DFT results

FePd2Au intermetallic (#123); HISS; largest on-site spin moment 3.523 μ_B
CoNi5 (P4/mmm), (110) surface, 5.2 Å film; r²SCAN+SOC; largest on-site spin moment 2.102 μ_B; maximum absolute local orbital moment 0.087 μ_B
Cs6Na3Ir3OCl17 (#1); DFT (PBEsol); largest on-site spin moment 0.428 μ_B
Na3VBr6 (sodium vanadium bromide) (#5), (100) surface, slab thickness = 10.1 Å; r²SCAN+D3(BJ); largest on-site spin moment 2.017 μ_B
Sc6ReO12 (R-3); DFT (PBEsol); largest on-site spin moment 0.504 μ_B
CsCrP2S7 (C2), N substituting for S (site 4 of 4), 1 in 28; r2SCAN meta-GGA (remark: doubtful: two programs disagree under PBEsol); largest on-site spin moment 2.846 μ_B
NiBiF5 (nickel bismuth fluoride) (#15); r²SCAN+rVV10 (remark: not the ground state); largest on-site spin moment 1.756 μ_B
KRbCoF6 (F-43m); HSE06 hybrid DFT (remark: doubtful: the run may have ended in a false, metastable or unconverged electronic or spin state); largest on-site spin moment 0.907 μ_B
germanium disulfide (GeS2) (#137), In substitutional on Ge, 1 in every 18 substituted; B3LYP; largest on-site spin moment 0.070 μ_B
UCoSn (P-62m), (10-10) surface, 12.0 Å film; DFT-LDA (remark: doubtful: differences from other cells or methods may come from unequal k-meshes, smearings or other settings); largest on-site spin moment 1.925 μ_B
Ba3NiO4 (barium nickel oxide) (#167); N12; largest on-site spin moment 1.188 μ_B
Cs2KMoF6 (cesium potassium molybdenum fluoride) (#225); DFT (PBEsol); largest on-site spin moment 1.891 μ_B
RbC2N2I3 (Pmmn), neutral N vacancy, 32-atom cell; LAK (remark: doubtful: differences from other cells or methods may come from unequal k-meshes, smearings or other settings); largest on-site spin moment 0.465 μ_B
CsNiCl3-type rubidium cobalt trichloride; HISS; largest on-site spin moment 2.742 μ_B; vs observed: ordered moment = 3.19 μB (for Co, 1.5 K, neutron powder diffraction)
tetragonal strontium molybdate, H substitutional on O, 12.5% H-doped; DFT (PBEsol) (remark: doubtful: differences from other cells or methods may come from unequal k-meshes, smearings or other settings); largest on-site spin moment 0.418 μ_B
ZrCo2Al intermetallic (#225), (110) surface, slab thickness = 10.6 Å; DFT (PBEsol); largest on-site spin moment 0.000 μ_B; DOS spin polarization near EF 3.37 %
LiCaUF8 (lithium calcium uranium fluoride) (#82); r2SCAN meta-GGA; largest on-site spin moment 1.009 μ_B
triclinic copper tungstate, Y substitutional on W, 1 in every 4 substituted; r2SCAN meta-GGA (remark: not the ground state); largest on-site spin moment 0.998 μ_B
Ti2NbIn intermetallic (#225), Mn substitutional on Ti, 1 in every 16 substituted; r²SCAN+rVV10; largest on-site spin moment 3.651 μ_B
Mg4CuO5 (magnesium copper oxide) (#139), (110) surface, slab thickness = 8.4 Å; HSE06 hybrid DFT; largest on-site spin moment 0.766 μ_B
Ga4Al2PSb5 (P3m1), Ge substituting for Ga (site 4 of 4), 1 in 12; DFT (PBEsol) (remark: doubtful); largest on-site spin moment 0.039 μ_B
CoAl2TeO8 (010) surface (#65), slab thickness = 9.5 Å; HSE06 hybrid DFT; largest on-site spin moment 1.059 μ_B
Na3Mn2SbO6 (#12); DFT-LDA; largest on-site spin moment 4.715 μ_B
Cs2RuCl6 (Fm-3m); MGGAC; largest on-site spin moment 1.519 μ_B
HoVO4 (I41/a); DFT (PBEsol); largest on-site spin moment 3.885 μ_B
samarium vanadate (SmVO4), film with its surfaces parallel to the (101) planes, film thickness ~9 Å; r²SCAN+SOC; largest on-site spin moment 4.851 μ_B; maximum absolute local orbital moment 0.630 μ_B
K2PbCr2O8 (potassium lead chromium oxide) (#166), neutral O monovacancy (site 2 of 2), 26-atom host supercell; r2SCAN meta-GGA (remark: doubtful); largest on-site spin moment 1.317 μ_B
CuMnGaS3 (copper manganese gallium sulfide) (#1); DFT (PBEsol); largest on-site spin moment 3.896 μ_B
BaH2SiP4O14 (P-1), N substituting for O (site 5 of 7), 3.57% N; HSE06 hybrid DFT (remark: doubtful: the result may have an error that comes from the set-up or the analysis); largest on-site spin moment 0.302 μ_B
NiGaF6 (R-3), (10-10) surface, 4.2 Å film; DFT (PBEsol); largest on-site spin moment 1.965 μ_B
ErAgW2O8 (erbium silver tungsten oxide) (#12); r2SCAN meta-GGA; largest on-site spin moment 2.929 μ_B
iron(II) fluoride (FeF2), film with its surfaces parallel to the (001) planes, film thickness ~10 Å; DFT-LDA (remark: not the ground state); largest on-site spin moment 3.650 μ_B